Formula; Symmetry; Case; Functional; Remark; Result; measured
tetragonal W3MoO12; I4mm, tetragonal; under 3 GPa; evGW@r2SCAN; -; computed lowest direct bandgap 1.482 eV; -
monoclinic C5FeSe5; C2/c, monoclinic; (100) in-plane biaxial strain of -1%; DFT (LDA); -; electron effective mass m* 3.30 m0; -
monoclinic MoAu4; C2/m, monoclinic; -; DFT-r2SCAN; -; "density of states within about 0.4 eV of the Fermi energy 0.533 states/eV per atom; maximum site-projected spin moment 2.167 μ_B"; -
monoclinic MnFePdNi; P2/m, monoclinic; -; DFT-PBEsol; not the ground state; compression modulus 173 GPa; -
tetragonal CrCo5Cu2; I4/mmm, tetragonal; -; DFT-r2SCAN; doubtful; "density of states within about 0.2 eV of the Fermi energy 0.697 states/eV per atom; spin polarisation near the Fermi level -59.38 %; VRH shear modulus G 51.56 GPa; Young's modulus E in the Hill approximation 140.9 GPa; single-crystal elastic constant C11 204.7 GPa; single-crystal elastic constant C12 202.9 GPa"; -
rhombohedral Al5N3PSb; R3m, rhombohedral; -; PET-OMAD-S (machine-learned potential); without LO-TO splitting; highest-frequency Γ mode without LO–TO splitting 766 cm^-1; -
Ba3RuFe2S9; P-3m1; -; DFT-PBEsol; -; formation energy from the elements -0.9 eV atom⁻¹; -
P2O2Se; I4/mmm; -; DFT-r2SCAN; -; volume per atom 13 Å³ per atom; -
tetragonal Co2CuAl4; I4/mmm, tetragonal; -; DFT-r2SCAN; -; "density of states within about 0.2 eV of the Fermi energy 0.606 states/eV per atom; VRH shear modulus G 66.91 GPa; Young's modulus E in the Hill approximation 169.7 GPa; single-crystal elastic constant C11 218.2 GPa; single-crystal elastic constant C13 89.75 GPa; single-crystal elastic constant C33 165.0 GPa"; -
orthorhombic LuGe3; Cmcm, orthorhombic; -; GAM; doubtful: it relaxed to a cell whose proportions differ from the given one's by over 8%; formation energy from the elements -0.2 eV atom⁻¹; -
monoclinic TlH2N; P21/m, monoclinic; -; r2SCAN+rVV10; -; harmonic mean of the directional hole effective masses 0.792 m0; -
rhombohedral Ge3Sn2S2Te3; R3m, rhombohedral; -; DFT-HSE06; -; computed VBM–CBM gap 0.4 eV; -
C5FeO5; C2/c; +1% biaxial strain in the (001) plane; r2SCAN+D3(BJ); -; electron effective mass m* 3.86 m0; -
tetragonal MgHg2ZnTe4; P-4m2, tetragonal; uniaxial strain ∥ [001]: -1%; DFT-PBEsol; -; electron effective mass m* 0.04 m0; -
orthorhombic SnPSe; Pnna, orthorhombic; (001) plane strained biaxially by -3%, remaining dimensions unchanged; r2SCAN+rVV10; -; "harmonic mean of the directional hole effective masses 0.514 m0; ΔE vs. the undeformed cell 15.60 meV atom⁻¹; mean in-plane stress (negative in compression) -3.136 GPa"; -
Heusler Co2FeSi; -; shear strain of +5.4% between the [001] and [110] directions; optPBE-vdW; -; "avg. Fermi velocity v_F 2.089 10⁵ m/s; spin polarisation near the Fermi level -68.50 %; maximum site-projected spin moment 2.725 μ_B; ΔE vs. the undeformed cell 12.57 meV atom⁻¹; shear stress 6.550 GPa"; unstrained Co2FeSi (L2_1 full Heusler, Fm-3m): ordered moment 2.6 μB (for Fe, 300 K, XMCD at L2)